DFT results

With r2SCAN meta-GGA, we obtain for Fe6Co5Ni (Cmmm) (-0.5% biaxial strain in the (001) plane) a density of states within about 0.4 eV of the Fermi level of 0.619 states/eV per atom, a spin polarisation near the Fermi level of -57.05 %, a largest spin moment on one atom of 3.087 μB, an energy relative to the unstrained cell of 0.394 meV/atom and a mean in-plane stress, positive in tension of -1.139 GPa.
Calculations on SnSi<sub>5</sub>Ge<sub>6</sub> (P3m1) with HSEsol (remark: doubtful: the step to a band edge, which was taken from another method's bands, may not hold here) yield a theoretical band gap of 0.37 eV.
With DFT-LDA, we obtain for SnGe<sub>2</sub>N<sub>4</sub> (Imma) a mean electron effective mass of 0.13 m_e.
Calculations on NiCoB (Fmmm) with PET-OMat-S (machine-learned potential) yield a formation energy of -0.26 eV/atom.
With DFT (PBEsol), we obtain for CuInOTe (Pmm2) (P = 2 GPa) a volume of 19.8 Å³/atom.
Calculations on LiSiNO (Pca21) (-3.6% uniaxial strain along [010]) with PBE+D3 yield a theoretical band gap of 5.46 eV.
With BLYP, we obtain for sodium calcium orthosilicate (I-42m) (remark: doubtful: it includes the strain energy of another functional's geometry) a formation energy of -2.50 eV/atom.
Experiment gives unstrained BaTiO3 (P4mm) an electron mass of 6.5 m_e. Calculations on rhombohedral barium titanate (R3m) (+1.6% isotropic strain within the (10-10) plane) with RPBE yield a mean electron effective mass of 1.27 m_e.
Calculations on HgCdSeTe (P3m1) with Stillinger-Weber (force field) yield an elastic constant C44 of 17.77 GPa, a Poisson's ratio (Hill average) of 0.317, a longitudinal speed of sound in a polycrystal of 3.226 km/s, a transverse speed of sound in a polycrystal of 1.671 km/s and an elastic Debye temperature of 177.5 K.
Calculations on GeHf<sub>5</sub>N<sub>8</sub> (I-4) with DFT-LDA yield a theoretical smallest direct gap of 1.888 eV.
Experimentally, RuMnAs (P-62m) at ambient pressure has a volume of 14.76 Å³/atom (diffraction). Calculations on RuMnAs (P-62m) (P = 1.5 GPa) with SevenNet-0 (machine-learned potential) yield a volume of 14.7 Å³/atom.
With GFN1-xTB (tight binding), we obtain for GeSi<sub>7</sub> (R3m) (+1% isotropic strain within the (0001) plane) a mean electron effective mass of 0.35 m_e.
Calculations on a sheet of HfSnTe2Se2 with DFT (PBE) yield a density of states within about 0.2 eV of the Fermi level of 0.259 states/eV per atom.
Calculations on NiMnAs<sub>2</sub> (P-3m1) with DFT (PBE) (remark: not the ground state) yield a lattice constant a of 3.573 Å, a lattice constant c of 5.410 Å, a density of 7.313 g/cm³ and a mean distance to the nearest neighbour of 2.453 Å.
Calculations on WFeN<sub>2</sub> (P-6m2) with DFT (PBEsol) yield a net magnetic moment of 0.00 μB/atom.
With DFT (PBE), we obtain for YSc<sub>2</sub>N<sub>3</sub> (C2/m) a density of 4.848 g/cm³, a mean distance to the nearest neighbour of 2.295 Å, a lattice constant a of 17.10 Å, a lattice constant b of 3.292 Å, a lattice constant c of 5.702 Å and a β of the conventional cell of 109.5 °.
Calculations on AuCs<sub>5</sub>Sb<sub>2</sub> (R-3m) with MACE-MPA-0 (machine-learned potential) yield a lowest optical phonon at the zone centre (negative if imaginary) of 23.12 cm⁻¹.
As measured, GeSe (Pnma) has a bulk modulus of 37.9 GPa. Calculations on rock-salt GeSe (Fm-3m) with DFT (PBEsol) yield a bulk modulus of 67 GPa.
With Stillinger-Weber (force field), we obtain for ZnHgSSe (P3m1) a lowest optical phonon at the zone centre (negative if imaginary) of 68.90 cm⁻¹.
Calculations on ZnCdSi<sub>4</sub>O<sub>10</sub> (Amm2) with DFT (PBEsol) yield a volume of 10.1 Å³/atom.
With DFT (PBEsol), we obtain for PtVSi (F-43m) a density of states within about 0.2 eV of the Fermi level of 0.804 states/eV per atom, a spin polarisation near the Fermi level of 95.42 % and a largest spin moment on one atom of 0.975 μB.
Calculations on VTiHfN<sub>3</sub> (P3m1) (-1.6% isotropic strain within the (10-10) plane) with r2SCAN meta-GGA (remark: doubtful) yield an energy relative to the unstrained cell of 9.487 meV/atom.
Calculations on CdCaSi<sub>2</sub>O<sub>6</sub> (C2/c) with DFT (PBEsol) yield a volume of 12.2 Å³/atom.
With DFT (PBEsol), we obtain for γ′-NiFe<sub>3</sub>N a volume of 10.3 Å³/atom.
With DFT (PBE), we obtain for Sn<sub>3</sub>SSe<sub>2</sub> (P-3m1) a lowest optical phonon at the zone centre (negative if imaginary) of -34.20 cm⁻¹.
Calculations on GaBe<sub>3</sub> (P-6m2) with DFT (PBE) yield a density of states within about 0.2 eV of the Fermi level of 0.203 states/eV per atom.
Calculations on WNb<sub>3</sub>O<sub>8</sub> (Cmmm) with PET-OMat-S (machine-learned potential) yield a lowest optical phonon at the zone centre (negative if imaginary) of 94.63 cm⁻¹.
Calculations on ZnSr<sub>2</sub>S<sub>3</sub> (Pnma) with DFT (PBE) yield a longest distance from S to its first shell of neighbours of 2.422 Å.
Experimentally, NiGe (Pnma) has a volume of 13.40 Å³/atom (diffraction). Calculations on nickel germanide (P6<sub>3</sub>/mmc) with r2SCAN meta-GGA yield a volume of 13.8 Å³/atom.
With DFT (PBE), we obtain for a 2D sheet of AlPd<sub>4</sub>RuI<sub>2</sub> (biaxial in-plane strain ε = +2%) a mean distance to the nearest neighbour of 2.724 Å, a height between the outermost atoms of 7.514 Å, a shortest distance from Ru to its first shell of neighbours of 2.686 Å and a longest distance from Ru to its first shell of neighbours of 2.860 Å.
Calculations on AlCoBi<sub>2</sub>O<sub>6</sub> (Pmm2) with rev-vdW-DF2 (remark: not the ground state) yield a longest distance from Bi to its first shell of neighbours of 2.322 Å.
Calculations on In<sub>2</sub>Al<sub>2</sub>PBi<sub>3</sub> (Pmm2) with DFT (PBEsol) yield a formation energy of 0.01 eV/atom.